Within PET-OMat-S (machine-learned potential), ordered Si0.375Ge0.625 (P-43m, #215) is found to have a mean atomic volume of 22.4 Å³ per atom.
clinopyroxene MgGeO3 was studied in rigid-ion Morse (force field), where its mean atomic volume equals 11.6 Å³ per atom. Measurements on it find a volume of 10.88 Å³/atom (293 K, diffraction).